{"formula": "SrZrN2 (strontium zirconium nitride)", "sg": "I-42d", "case": "6 GPa", "xc": "MACE-MPA-0 (machine-learned potential)", "volume [Å³ per atom]": 16}
{"formula": "Hf2Zr2NbS10 (hafnium zirconium niobium sulfide)", "sg": "P3m1", "case": "-0.5% (0001) biaxial strain", "xc": "rev-vdW-DF2", "volume [Å³ per atom]": 21}
{"formula": "Y3Sb2Bi", "sg": "P-3m1", "xc": "PET-OMat-S (machine-learned potential)", "volume [Å³ per atom]": 31}
{"formula": "Ti3VAl2N2 (titanium vanadium aluminum nitride)", "sg": "P-6m2", "xc": "DFT (r2SCAN)", "volume [Å³ per atom]": 13}
{"formula": "HfSnPt2Se8", "sg": "P2/m", "case": "-0.75% biaxial strain in the (001) plane", "xc": "r²SCAN+rVV10", "volume [Å³ per atom]": 24}
{"formula": "Bi1 S3 Sb3 Te3", "sg": "Imm2", "case": "6 GPa", "xc": "MACE-MPA-0 (machine-learned potential)", "volume [Å³ per atom]": 25}
{"formula": "Mg4 S1 Se2 Te1", "sg": "C222", "xc": "DFT (PBEsol)", "volume [Å³ per atom]": 27}
{"formula": "Sc3Te4", "sg": "C2/m", "xc": "PET-OMat-S (machine-learned potential)", "volume [Å³ per atom]": 29}
{"formula": "Ca2Nb2SnGe (calcium niobium tin germanide)", "sg": "Cmcm", "case": "+0.5% axial strain in the [010] direction", "xc": "SevenNet-l3i5 (machine-learned potential)", "volume [Å³ per atom]": 24}
{"formula": "Mo2WCo3AlGe2", "sg": "Pm", "xc": "DFT (r2SCAN)", "volume [Å³ per atom]": 13}
{"formula": "Pt-Co-Ni-Al compound Pt2CoNiAl6", "sg": "Pm", "case": "+3% (001) biaxial strain", "xc": "DFT (r2SCAN)", "volume [Å³ per atom]": 15}
{"formula": "LaCuF6 (lanthanum copper fluoride)", "sg": "R-3m", "xc": "SevenNet-l3i5+D3(BJ) (machine-learned potential)", "volume [Å³ per atom]": 12}
{"formula": "Ti-Ni-In compound TiNi2In", "sg": "P4/mmm", "xc": "DFT (PBEsol)", "volume [Å³ per atom]": 14}
{"formula": "AgGaSe2 (silver gallium diselenide)", "sg": "Fdd2", "experiment": "AgGaSe2 (I-42d): volume = 24.42 Å³/atom (diffraction)", "xc": "DFT (PBEsol)", "volume [Å³ per atom]": 24}
{"formula": "V4CrSi3 (vanadium chromium silicide)", "sg": "I4/mcm", "xc": "SevenNet-0 (machine-learned potential)", "volume [Å³ per atom]": 13}
{"formula": "CaCd2S3 (calcium cadmium sulfide)", "sg": "C2/m", "xc": "WC", "volume [Å³ per atom]": 21}
{"formula": "N3 P1 Zn2", "sg": "Cmc21", "case": "+1% (001) biaxial strain", "xc": "PET-OMAD-S (machine-learned potential)", "volume [Å³ per atom]": 11}
{"formula": "Cd4 S1 Se2 Te1", "sg": "Amm2", "case": "8 GPa", "xc": "hybrid DFT (HSE06)", "volume [Å³ per atom]": 26}
{"formula": "Zr4B3C", "sg": "Pm-3m", "xc": "DFT (r2SCAN)", "volume [Å³ per atom]": 14}
{"formula": "Ge2 Lu2 Te7", "sg": "C2/m", "xc": "DFT (r2SCAN)", "volume [Å³ per atom]": 37}
{"formula": "Ti2PtNiSi2", "sg": "R3m", "case": "+1.2% uniaxial strain along [11-20]", "xc": "DFT (PBEsol)", "volume [Å³ per atom]": 15}
{"formula": "Ge1 In2 O7 Sn1", "sg": "Cm", "xc": "MACE-MPA-0 (machine-learned potential)", "volume [Å³ per atom]": 14}
{"formula": "Mg3Cd2ZnS6", "sg": "P3m1", "xc": "DFT (PBEsol)", "volume [Å³ per atom]": 23}
{"formula": "PtZn", "sg": "Pmmn", "experiment": "PtZn (P4/mmm): volume = 14.40 Å³/atom (diffraction)", "xc": "HISS", "volume [Å³ per atom]": 14}